Calculated properties

tetragonal Ni$_{12}$Ag$_{3}$Sn (P4/mmm) by MACE-MPA-0 (machine-learned potential) → volume 12.7 Å³ per atom
Cs3Rb2CuBiSb (R3m), at 4 GPa by DFT (PBEsol) → volume 34.5 Å³ per atom
triclinic Ag$_{4}$Al$_{5}$ (P-1) by BEEF-vdW → volume 17.2 Å³ per atom
monoclinic W$_{2}$TiS$_{5}$Te (Cm), +1% (001) biaxial strain by HSE06+D3 → volume 20.1 Å³ per atom
YAg2Ga2 (I4/mmm), at 10 GPa by DFT (r2SCAN) → volume 17.9 Å³ per atom
tetragonal CSe$_{2}$ (P4$_{2}$/mnm), P = 1.5 GPa by HSE06+D3 → volume 27.6 Å³ per atom
Co2Mo2Si3Ge (P4mm) by DFT (PBEsol) → volume 12.4 Å³ per atom
tetragonal Au$_{2}$LiSb (P4/mmm) by DFT (r2SCAN) → volume 18.8 Å³ per atom
cubic Cs$_{2}$InBiBr$_{6}$ (Fm-3m), -1% (001) biaxial strain by DFT (r2SCAN) → volume 40.4 Å³ per atom
rhombohedral InGaZnO$_{4}$ (R3m), +1.5% (11-20) biaxial strain by PET-OMat-S (machine-learned potential) → volume 12.4 Å³ per atom
monoclinic Sr$_{2}$PbO$_{4}$ (P2$_{1}$/c) by DFT (PBEsol) → volume 16.9 Å³ per atom [expt.: Sr2PbO4 (Pbam): volume 15.47 Å³/atom (diffraction)]
tetragonal KSrBi (P4/nmm) by hybrid DFT (HSE06) → volume 46.3 Å³ per atom
Zn2MnPN4 (Amm2) by DFT (r2SCAN) → volume 10.7 Å³ per atom
orthorhombic BeZnSeTe (P222$_{1}$) by hybrid DFT (HSE06) → volume 22.7 Å³ per atom
rhombohedral CdTl$_{4}$P$_{4}$Se (R3m) by DFT (r2SCAN) → volume 27.9 Å³ per atom
VPbGe (P3112) by PET-OMat-S (machine-learned potential) → volume 19.5 Å³ per atom